Computed values

Calculations on orthorhombic Co7Cu3 in Amm2 with GGA-PBEsol yield a ΔH_f of 0.1 eV/atom.
With DFT-LDA, we obtain for Ta5NbN3 in Cm (remark: doubtful: it includes the strain energy of another functional's geometry) a ΔH_f of -1.3 eV/atom.
With SevenNet-0 (machine-learned potential), we obtain for MgO in F-43m a ΔH_f of -2.6 eV/atom. When MgO (rock salt, Fm-3m) is measured, the formation enthalpy is -143.9 kcal/mol.
With SevenNet-l3i5 (machine-learned potential), we obtain for trigonal Ge5S7Se3 in P3m1 (remark: doubtful: it includes the strain energy of another functional's geometry) a ΔH_f of -0.2 eV/atom.
Calculations on rhombohedral GaBSb2 in R3m with GGA-PBEsol yield a ΔH_f of 0.3 eV/atom.
With GGA-PBE, we obtain for LaTi2RuO6 in Cm (remark: doubtful: it includes the strain energy of another functional's geometry) a ΔH_f of -2.5 eV/atom.
Calculations on Hf2Rh in I4/mcm with revTPSS (remark: doubtful: it includes the strain energy of another functional's geometry) yield a ΔH_f of -0.5 eV/atom. Measurements on Hf2Rh (Fd-3m) find a formation enthalpy of -201 kJ/mol, or -0.693 eV per atom (give or take 0.016).
Calculations on monoclinic Au2CuSn3 in C2/m with GGA-PBE yield a ΔH_f of -0.1 eV/atom.
With GGA-PBEsol, we obtain for tetragonal BaCaTi2O6 in P4mm a ΔH_f of -3.2 eV/atom.
With PET-OMat-S (machine-learned potential), we obtain for tetragonal NbPdGe in P4/nmm a ΔH_f of -0.3 eV/atom.
Calculations on CsAgO in I4/mmm with r²SCAN (remark: doubtful: it includes the strain energy of another functional's geometry) yield a ΔH_f of -0.9 eV/atom.
Calculations on TiMoCo4 in R-3m with MACE-MPA-0 (machine-learned potential) yield a ΔH_f of -0.1 eV/atom.
Calculations on monoclinic VNbSi4 in C2/m with SCAN (remark: doubtful: it includes the strain energy of another functional's geometry) yield a ΔH_f of -0.4 eV/atom.
With GGA-PBE, we obtain for tetragonal SrVSb2 in I4/mmm (remark: not the ground state; doubtful: it includes the strain energy of another functional's geometry) a ΔH_f of -0.4 eV/atom.
With DFT-LDA, we obtain for hexagonal MoBiF in P-6m2 (remark: doubtful: it includes the strain energy of another functional's geometry) a ΔH_f of -0.4 eV/atom.
Calculations on monoclinic CuMnV2S7 in C2 with GGA-PBEsol yield a ΔH_f of -0.5 eV/atom.